F1 I1 O2 (space group No. 9) by r2SCAN+D3(BJ) (remark: doubtful: two programs disagree under rev-vdW-DF2) -> volume 15 A^3/atom
Mo1 Si4 Ta2 Ti1 (space group No. 25), -1% axial strain in the [010] direction by r2SCAN meta-GGA -> volume 15 A^3/atom
cadmium indium oxide (space group No. 111) by TM -> volume 17 A^3/atom [measured: CdIn2O4 (Fd-3m): volume = 13.75 Å³/atom (diffraction)]
O6 Pb1 Sr2 Zr1 (space group No. 51) by DFT (PBEsol) -> volume 14 A^3/atom
Rb2SrCaAsP (space group Pm), -1.5% uniaxial strain along [100] by SevenNet-0+D3(BJ) (machine-learned potential) -> volume 34 A^3/atom
Al1 In3 N5 Sc1 (space group No. 44), under biaxial strain of +3% in the (001) plane by GAM -> volume 15 A^3/atom
Hf2CS MAX phase (space group No. 194), under biaxial strain of -2% in the (0001) plane by r2SCAN meta-GGA -> volume 14 A^3/atom
Al1 S4 W1 (space group No. 65) by BEEF-vdW -> volume 19 A^3/atom
O6 Sr2 Ti1 Zr1 (space group No. 12) by r2SCAN meta-GGA -> volume 13 A^3/atom
Ba2 Ge4 Ni1 Pt1 Ru2 (space group No. 115), under biaxial strain of +2.25% in the (001) plane by DFT (PBEsol) -> volume 20 A^3/atom
WC-type zirconium monotelluride, +1.2% axial strain in the [11-20] direction by DFT (PBEsol) -> volume 23 A^3/atom [measured: unstrained ZrTe (P-6m2): volume = 23.68 Å³/atom (diffraction)]
Br2 Cl2 Li2 Mg1 (space group No. 65) by DFT (PBEsol) -> volume 21 A^3/atom
zinc dioxide (space group No. 205) by DFT (PBEsol) -> volume 10 A^3/atom
Ru3Ge (space group Fm-3m) by r2SCAN meta-GGA -> volume 14 A^3/atom
Mo2 Pt1 Re1 Se8 (space group No. 10) by rev-vdW-DF2 -> volume 21 A^3/atom
Ru6PtNi2 (space group P-3m1), at 3 GPa by HISS -> volume 13 A^3/atom
Ag1 Ca1 Si2 Zn1 (space group No. 119) by mBEEF -> volume 18 A^3/atom
elemental iodine (space group No. 139), at 6 gigapascals by DFT-LDA -> volume 30 A^3/atom [measured: I (Cmce) at ambient pressure: volume = 41.15 Å³/atom (100 K, diffraction)]
alpha-cristobalite germanium(IV) oxide by DFT (PBEsol) (remark: doubtful: two programs disagree under PBEsol) -> volume 15 A^3/atom [measured: GeO2 (P42/mnm): volume = 9.21 Å³/atom (diffraction)]
calcium diiodide (space group No. 62) by CHGNet 0.3.0+D3(BJ) (machine-learned potential) -> volume 40 A^3/atom
V6CrGe (space group P3) by PET-OMat-S (machine-learned potential) -> volume 13 A^3/atom
Br1 Mg1 O6 Tl1 (space group No. 162) by DFT (PBEsol) -> volume 13 A^3/atom
C2H8CaN2O4Te2 (space group P21/c), at 8 GPa by r2SCAN+rVV10 -> volume 11 A^3/atom
monoclinic NaHO (space group P21/m) by SevenNet-0+D3(BJ) (machine-learned potential) -> volume 10 A^3/atom [measured: volume = 10.98 Å³/atom (diffraction)]